Computed values

TiPd₁₅B₈ (No. 8)
functional: r2SCAN
average volume per atom: 12.8 Å^3/atom

Mn₁₅GeO₄F₂₄ (No. 8)
functional: r2SCAN+U
average volume per atom: 12.2 Å^3/atom

Ti7RuSi8O28 (P1)
functional: r2SCAN+U
average volume per atom: 11.1 Å^3/atom

Li₁₂Fe₄TaO₃(HPO₄)₃(PO₄)₄(OH) (No. 1)
functional: r2SCAN+U
average volume per atom: 9.8 Å^3/atom

K₃GdBr₃Cl₃ (No. 4)
functional: r2SCAN+rVV10
average volume per atom: 32.5 Å^3/atom

Sc2Zr3N4 (P-3m1)
functional: revTPSS
average volume per atom: 13.1 Å^3/atom

Mg15Ga (P-6m2)
functional: r2SCAN
average volume per atom: 22.0 Å^3/atom

Ce2(CN2)3 (C2/m)
functional: r2SCAN+rVV10
average volume per atom: 14.3 Å^3/atom

barium monogermanide (BaGe) (No. 63)
functional: r2SCAN
average volume per atom: 33.1 Å^3/atom
experiment: volume = 32.45 Å³/atom (diffraction)

Ca₃Mo₂O₇ (No. 36)
functional: r2SCAN+U
average volume per atom: 12.7 Å^3/atom

Ti₃Cu₂ (No. 139)
functional: revTPSS
average volume per atom: 14.5 Å^3/atom

Cu₈Zn₃ (No. 12)
functional: r2SCAN+rVV10
average volume per atom: 11.8 Å^3/atom

MgAg7Zn4 (P-1)
functional: r2SCAN
average volume per atom: 16.3 Å^3/atom

Sc5TaC4 (Cm)
functional: r2SCAN+rVV10
average volume per atom: 15.0 Å^3/atom

Sc₃CoC₄ (No. 71)
functional: r2SCAN
average volume per atom: 11.1 Å^3/atom
experiment: volume = 11.11 Å³/atom (293 K, diffraction)

Cu₂ZnSiTe₃S (No. 8)
functional: r2SCAN+rVV10
average volume per atom: 23.8 Å^3/atom

CaTi₄Rh₅ (No. 123)
functional: r2SCAN
average volume per atom: 15.9 Å^3/atom

In₃₂AsP₃₁ (No. 215)
functional: r2SCAN+rVV10
average volume per atom: 25.6 Å^3/atom

RuPt₁₅Si₈ (No. 216)
functional: r2SCAN
average volume per atom: 15.3 Å^3/atom

Cu₃Mo₂O₈(OH)₂ (No. 2)
functional: r2SCAN+U
average volume per atom: 12.2 Å^3/atom
experiment: volume = 12.19 Å³/atom (296 K, diffraction)

Li₂BaSiTe₄ (No. 121)
functional: HSE06
average volume per atom: 31.6 Å^3/atom

BaIr (No. 166)
functional: r2SCAN
average volume per atom: 36.7 Å^3/atom

Ti2In2C (P-3m1), no spin
functional: r2SCAN
average volume per atom: 16.6 Å^3/atom

CaNiAl₉ (No. 194)
functional: r2SCAN
average volume per atom: 17.5 Å^3/atom
experiment: volume = 18.07 Å³/atom (diffraction)